C10H6Cl2N2S2 (No. 2), at 3 GPa | rVV10 | lowest optical phonon at the zone centre (negative if imaginary): 72.39 cm⁻¹
GeC (No. 194), -1.2% uniaxial strain along [0001] | HSE06 | calculated smallest direct gap: 1.119 eV
Zr4CN (Cmmm) | optB88-vdW (remark: doubtful: it includes the strain energy of another functional's geometry) | energy of formation: -1.12 eV per atom
Au4CrTa7 (No. 107) | r2SCAN | volume: 17.2 Å³ per atom
Ni3CuO (Pm-3m) | r2SCAN | volume: 10.5 Å³ per atom
C12H12S4 (No. 12), at 4.5 GPa | HSE06+D3 | calculated band gap: 2.62 eV
Ag5HCl4 (No. 139) | PBEsol | bulk modulus: 42 GPa
alpha-Cr | PBEsol | elastic constant C44: 106.0 GPa | Poisson's ratio (Hill average): 0.296 | longitudinal speed of sound in a polycrystal: 7.735 km/s | transverse speed of sound in a polycrystal: 4.164 km/s | elastic Debye temperature: 620.1 K [experiment: C44 100.8 GPa (single crystal, 300 K), Poisson's ratio 0.21 (293 K), longitudinal speed of sound 6622 m/s (bcc, polycrystal), transverse speed of sound 4.005 km/s (polycrystal, 293 K), Debye temperature 630 K (compiled low-temperature limit)]